DFT results

Rh2CuAl (space group P4mm, tetragonal) by HISS => mean atomic volume 13 Å³ per atom
ordered Zn0.25Cd0.75O (space group Pm-3m, cubic) by PBEsol => mean atomic volume 12 Å³ per atom
La3In2Ga (space group P-3m1, trigonal), -1.5% uniaxial strain along [11-20] by HSE06 => mean atomic volume 29 Å³ per atom
Re2MoS4SeTe (space group Cm, monoclinic) by rVV10 => mean atomic volume 20 Å³ per atom
Sr2LaTaO6 (space group R-3, rhombohedral) by PBEsol => mean atomic volume 15 Å³ per atom
SrAlGaB2O7 (space group R3, rhombohedral), -1.5% biaxial strain in the (0001) plane by MACE-MPA-0 (machine-learned potential) => mean atomic volume 14 Å³ per atom
barium bromoiodide (space group F-43m, cubic) by PET-OMat-S+D3(BJ) (machine-learned potential) => mean atomic volume 43 Å³ per atom
Au5Ag (space group Cmmm, orthorhombic) by LDA => mean atomic volume 17 Å³ per atom
Ge4SSeTe2 (space group R3m, rhombohedral), -1.5% biaxial strain in the (0001) plane by HSE12s => mean atomic volume 24 Å³ per atom
Zn3In2O6 (space group R3m, rhombohedral) by r2SCAN => mean atomic volume 13 Å³ per atom
Mo2PtRh (space group P4/mmm) by PBEsol => mean atomic volume 15 Å³ per atom
ordered Cd0.6Hg0.4S (space group R3m, rhombohedral) by PBEsol => mean atomic volume 25 Å³ per atom
CrSn2 (space group I4/mmm, tetragonal) by LDA => mean atomic volume 18 Å³ per atom [experimental value: CrSn2 (Fddd): volume = 19.60 Å³/atom (diffraction)]
HfSSe (space group P3m1, trigonal) by PET-MAD-S 1.6+D3(BJ) (machine-learned potential) => mean atomic volume 24 Å³ per atom
CaHg4S3Te2 (space group R3m, rhombohedral) by PBEsol => mean atomic volume 30 Å³ per atom
HfSn2S6 (space group R-3, rhombohedral), at 1.5 GPa by HSE06+D3(BJ) => mean atomic volume 21 Å³ per atom
ZrRhPdAg (space group Pmmm) by HSE06 => mean atomic volume 16 Å³ per atom
γ-Si3N4 (space group Fd-3m), +3% uniaxial strain along [111] by LAK => mean atomic volume 8 Å³ per atom [experimental value: unstrained Si3N4 (P63/m): volume = 10.40 Å³/atom (295 K, diffraction)]
AuGeAs2 (space group C2/m, monoclinic), -0.75% biaxial strain in the (010) plane by optB88-vdW => mean atomic volume 21 Å³ per atom
antiperovskite Lu3AlC (space group Pm-3m) by r2SCAN => mean atomic volume 21 Å³ per atom
CrGaNbVO8 (space group Cm, monoclinic) by SevenNet-0 (machine-learned potential) => mean atomic volume 13 Å³ per atom
Y2Ag2Te (space group Amm2, orthorhombic) by HSE06 => mean atomic volume 27 Å³ per atom
Li6YLuAs4 (space group C2/m, monoclinic), +1% biaxial strain in the (100) plane by PBEsol => mean atomic volume 17 Å³ per atom
Hg2MgTe3 (space group Imm2, orthorhombic) by PET-OMAD-S (machine-learned potential) => mean atomic volume 34 Å³ per atom